DFT results

In experiments on Ni (Fm-3m), the saturation moment per atom is 0.62 μB (experimental value quoted from the CRC Handbook). We ran GGA-PBEsol on nickel (Ni) and found that its net spin moment is 0.62 μ_B/atom.

We ran rev-vdW-DF2 on Ni2OSBr2 (Pmm2) (at 1.5 GPa) and found that its net spin moment is 0.07 μ_B/atom.